Calculated properties

InP (P42/mnm) | GFN1-xTB (tight binding) | V/N 28.3 Å^3/atom [experiment: InP (F-43m): volume 25.41 Å³/atom (diffraction)]
monoclinic Mg2ZnC3N6 (C2/m), pressurized to 8 GPa | BEEF-vdW | V/N 10.3 Å^3/atom
Ta4NbVC3 (P3m1) | MACE-MPA-0 (machine-learned potential) | V/N 13.4 Å^3/atom
Mg2LaTaO6 (C2/m) | DFT-LDA | V/N 13.0 Å^3/atom
Pd4AuSn (C2) | hybrid DFT (HSE06) | V/N 16.1 Å^3/atom
cubic copper gold iodide CuAu3I4 (P-43m) | rSCAN | V/N 32.0 Å^3/atom
Li4IrCu (I422) | PET-OMat-S (machine-learned potential) | V/N 15.6 Å^3/atom
rhombohedral Zn2Sn2S3Se (R3m) | PET-OMAD-S (machine-learned potential) | V/N 21.7 Å^3/atom
Nb3VSn2 (Amm2) | PET-OMat-S (machine-learned potential) | V/N 18.7 Å^3/atom
tetragonal intermetallic Ti2W2Ru (I4/mmm) | DFT (r2SCAN) | V/N 15.3 Å^3/atom
tetragonal CsKH2I4 (I422) | hybrid DFT (HSE06) | V/N 40.6 Å^3/atom
monoclinic cesium rubidium gold bromide Cs3Rb3Au2Br4 (C2/m) | DFT (r2SCAN) | V/N 45.2 Å^3/atom
rhombohedral RbScC2S6 (R-3) | MACE-MPA-0 (machine-learned potential) (remark: doubtful: it relaxed to a cell whose proportions differ from the given one's by over 8%) | V/N 24.6 Å^3/atom
hexagonal molybdenum nitride MoN2 (P63/mmc), pressurized to 15 GPa | DFT (r2SCAN) | V/N 9.1 Å^3/atom
tetragonal cadmium tin selenide CdSn3Se4 (P4/mmm) | HSE03 | V/N 26.3 Å^3/atom
tetragonal intermetallic YPd2Ag4 (I4/mmm) | DFT (PBEsol) | V/N 17.8 Å^3/atom
monoclinic intermetallic Hf2ZrIr6Pt3 (C2/m), (001) plane strained biaxially by -0.75% | PET-OMat-S (machine-learned potential) | V/N 15.6 Å^3/atom
orthorhombic InGa3PBi3 (Pmm2) | DFT (PBEsol) | V/N 29.9 Å^3/atom
rhombohedral MgZn4Se2Te3 (R3m) | HISS | V/N 27.0 Å^3/atom
tetragonal intermetallic Ta2Ru3In (P4/mmm) | hybrid DFT (HSE06) | V/N 15.8 Å^3/atom
MgCdSe2 (R3m) | PET-OMAD-S+D3(BJ) (machine-learned potential) | V/N 26.3 Å^3/atom
orthorhombic Al2PSb (Pmc21), pressurized to 2 GPa | PET-MAD-S 1.6 (machine-learned potential) | V/N 24.0 Å^3/atom
trigonal KPtO6I (P312), (11-20) plane strained biaxially by +1.5% | DFT-LDA | V/N 15.3 Å^3/atom
cubic intermetallic IrCuAl2 (Fm-3m) | r²SCAN+rVV10 | V/N 13.2 Å^3/atom